{"formula": "Eu2MgSiO6", "sg": "No. 225", "xc": "DFT (PBE)", "maximum atomic magnetic moment μ_max [μ_B]": 6.25, "saturation magnetization [T]": 1.30, "absolute spin polarisation at the Fermi level [%]": 100, "energy change from FM to the most stable non-FM ordering [meV per magnetic atom]": 18}
{"formula": "LiMn6Sn6", "sg": "No. 191", "xc": "DFT (r2SCAN)", "maximum atomic magnetic moment μ_max [μ_B]": 3.65, "saturation magnetization [T]": 0.00, "absolute spin polarisation at the Fermi level [%]": 0.0, "energy change from FM to the most stable non-FM ordering [meV per magnetic atom]": -11}
{"formula": "CuCr2Te2SeCl", "sg": "No. 46", "xc": "DFT (r2SCAN)", "maximum atomic magnetic moment μ_max [μ_B]": 3.09, "saturation magnetization [T]": 0.42, "absolute spin polarisation at the Fermi level [%]": 55, "energy change from FM to the most stable non-FM ordering [meV per magnetic atom]": 15}
{"formula": "Tl2CuPdCl6", "sg": "No. 11", "xc": "r2SCAN+rVV10", "maximum atomic magnetic moment μ_max [μ_B]": 0.58, "saturation magnetization [T]": 0.00, "energy change from FM to the most stable non-FM ordering [meV per magnetic atom]": -7.5}
{"formula": "Ni8O9", "sg": "C2/m", "xc": "r2SCAN+U", "remark": "the magnetic order is undecided", "maximum atomic magnetic moment μ_max [μ_B]": 1.69, "saturation magnetization [T]": 0.15, "absolute spin polarisation at the Fermi level [%]": 25, "energy change from FM to the most stable non-FM ordering [meV per magnetic atom]": -35.2}
{"formula": "Y3Mn5O12", "sg": "No. 6", "xc": "DFT (r2SCAN)", "remark": "the magnetic order is undecided", "maximum atomic magnetic moment μ_max [μ_B]": 3.31, "saturation magnetization [T]": 0.20, "energy change from FM to the most stable non-FM ordering [meV per magnetic atom]": -52}
{"formula": "Hf2Nb3Co5", "sg": "R-3m", "xc": "DFT (r2SCAN)", "maximum atomic magnetic moment μ_max [μ_B]": 1.64, "saturation magnetization [T]": 0.61, "absolute spin polarisation at the Fermi level [%]": 59, "energy change from FM to the most stable non-FM ordering [meV per magnetic atom]": 32}
{"formula": "Na2Mn3Cl8", "sg": "No. 166", "xc": "DFT (r2SCAN)", "maximum atomic magnetic moment μ_max [μ_B]": 4.46, "saturation magnetization [T]": 0.19, "energy change from FM to the most stable non-FM ordering [meV per magnetic atom]": -1}
{"formula": "CoTcO3", "sg": "No. 148", "xc": "DFT (r2SCAN)", "maximum atomic magnetic moment μ_max [μ_B]": 2.44, "saturation magnetization [T]": 0.00, "energy change from FM to the most stable non-FM ordering [meV per magnetic atom]": -196}
{"formula": "CrRhTeO6", "sg": "No. 102", "xc": "r2SCAN+U", "maximum atomic magnetic moment μ_max [μ_B]": 2.40, "saturation magnetization [T]": 0.00, "energy change from FM to the most stable non-FM ordering [meV per magnetic atom]": -3}
{"formula": "ReCoOsIr7", "sg": "No. 129", "xc": "DFT (r2SCAN)", "maximum atomic magnetic moment μ_max [μ_B]": 2.07, "saturation magnetization [T]": 0.21, "absolute spin polarisation at the Fermi level [%]": 12, "energy change from FM to the most stable non-FM ordering [meV per magnetic atom]": 0.0}
{"formula": "CoF3", "sg": "No. 65", "xc": "r2SCAN+U", "maximum atomic magnetic moment μ_max [μ_B]": 3.13, "saturation magnetization [T]": 0.00, "energy change from FM to the most stable non-FM ordering [meV per magnetic atom]": -240, "measured": "CoF3 (R-3c): ordered moment = 4.4 μB (for Co, 4.2 K)"}
{"formula": "KPdF3", "sg": "Pnma", "xc": "DFT (PBE)", "maximum atomic magnetic moment μ_max [μ_B]": 0.93, "saturation magnetization [T]": 0.00, "energy change from FM to the most stable non-FM ordering [meV per magnetic atom]": -91}
{"formula": "Fe4Rh5Sb", "sg": "No. 12", "xc": "DFT (PBE)", "maximum atomic magnetic moment μ_max [μ_B]": 3.10, "saturation magnetization [T]": 0.00, "absolute spin polarisation at the Fermi level [%]": 0.0, "energy change from FM to the most stable non-FM ordering [meV per magnetic atom]": -18}
{"formula": "Co2Be", "sg": "No. 140", "xc": "DFT (PBE)", "maximum atomic magnetic moment μ_max [μ_B]": 1.39, "saturation magnetization [T]": 1.06, "absolute spin polarisation at the Fermi level [%]": 59, "energy change from FM to the most stable non-FM ordering [meV per magnetic atom]": 72}
{"formula": "NaFeO2", "sg": "No. 33", "xc": "r2SCAN+U+rVV10", "maximum atomic magnetic moment μ_max [μ_B]": 3.70, "saturation magnetization [T]": 0.00, "energy change from FM to the most stable non-FM ordering [meV per magnetic atom]": -283, "measured": "ordered moment = 4.2 μB (β, for Fe, 290 K); NaFeO2 (R-3m): saturation moment per atom = 1.25 μB (in a saturating field, pulsed-field magnetization to 25 T)"}